DFT results

rhombohedral PbBi2Se4 (R-3m) by r2SCAN+rVV10 → average volume per atom 29.0 Å^3/atom
WSBr4 (I4) by r2SCAN+rVV10 → average volume per atom 30.4 Å^3/atom; vs experiment: WSBr4 (P21/c): volume 29.21 Å³/atom (diffraction)
orthorhombic Li2LaMg (Cmcm) by r2SCAN → average volume per atom 26.5 Å^3/atom
MgAsSe2I (C2/m) by r2SCAN+rVV10 → average volume per atom 26.2 Å^3/atom
tetragonal UIr2B2C (I4/mmm) by r2SCAN → average volume per atom 12.6 Å^3/atom
orthorhombic Pt2Be (Pnma) by r2SCAN → average volume per atom 12.8 Å^3/atom
CuPtTe3 (R3m) by PBE → average volume per atom 26.2 Å^3/atom
Cs2Ag3BH4 (P3) by r2SCAN+rVV10 → average volume per atom 22.1 Å^3/atom
orthorhombic Be2BrF3 (Ama2) by r2SCAN → average volume per atom 16.1 Å^3/atom
LuCo2SiC (Cmcm) by r2SCAN+rVV10 → average volume per atom 12.3 Å^3/atom
Os2AgAu2Al3 (P4mm) by r2SCAN → average volume per atom 15.1 Å^3/atom
orthorhombic Ag4SeS (Amm2) by HSE06 → average volume per atom 23.4 Å^3/atom